formula  space group  system  experimental value  functional  remark  result
CdHg3S2Se2  P3m1  at 8 GPa  -  RPBE  -  calculated band-gap energy 0.00 eV
Mn2AuAl  Pmmm, #47  -1.5% biaxial strain parallel to (001)  -  PBEsol  -  maximum distance from Au to its first-shell neighbors 2.760 Å; strain component in the direction normal to (001) 1.228 %
CdPTe3  R-3, #148  -  -  HSE03  -  calculated band-gap energy 0.90 eV
MgCrAs  Pnma, #62  -  -  PBE  -  maximum local spin moment 2.890 μ_B
MnP-type FeP  Pnma  -  formation enthalpy -30 kcal/mol, or -0.65 eV/atom (298 K)  PBE  doubtful: it includes the strain energy of another functional's geometry  heat of formation -0.60 eV per atom
Ba3TiO5  I4/mcm  +1% biaxial strain in the (110) plane  -  PBE  -  V/N 18.5 A^3/atom
TiO2(B)  C2/m  -1% biaxial strain in the (001) plane  unstrained TiO2 (P42/mnm): volume 10.41 Å³/atom (diffraction)  SevenNet-0 (machine-learned potential)  -  V/N 12.1 A^3/atom
cubic perovskite strontium zirconate  -  -  SrZrO3 (Pnma): volume 13.79 Å³/atom (diffraction)  LDA  -  V/N 13.8 A^3/atom
As8Se9  R-3m  -  -  PBE+D3(BJ)  -  V/N 22.1 A^3/atom
HfSnGe2O8  Cmm2, #35  +2.4% biaxial strain parallel to (010)  -  mBJ  -  calculated minimum direct band gap 2.974 eV
ordered Ge0.5Si0.5O2  P-3m1, #164  -  -  PBE  -  heat of formation -2.11 eV per atom
CaCu5-type LaCo5  P6/mmm, #191  -2% biaxial strain parallel to (0001)  unstrained LaCo5 (CaCu5 type, P6/mmm): saturation moment per atom 1.18 μB  PBEsol  -  net magnetization 1.14 μB/atom